DFT results

Experiment gives unstrained Fe3Si (Fm-3m) a volume of 11.24 Å³/atom (diffraction). With rMS-RPBEl, we obtain for D03 Fe3Si (-1.2% axial strain in the [110] direction) an average volume per atom of 10.7 Å³ per atom.